How well do first-principles methods describe BaMgAsF (P4/nmm)?

### Lattice constant c
| source | value | notes |
|---|---|---|
| DFT-r2SCAN | 9.605 Å | calculated |
| DFT-HSE06 | 9.645 Å | calculated |
| expt. | 9.592 Å | LaOAgS-type (1111) tetragonal, 293 K, powder XRD |

### Lattice constant a
| source | value | notes |
|---|---|---|
| DFT-r2SCAN | 4.397 Å | calculated |
| DFT-HSE06 | 4.393 Å | calculated |
| expt. | 4.386 Å | LaOAgS-type (1111) tetragonal, 293 K, powder XRD |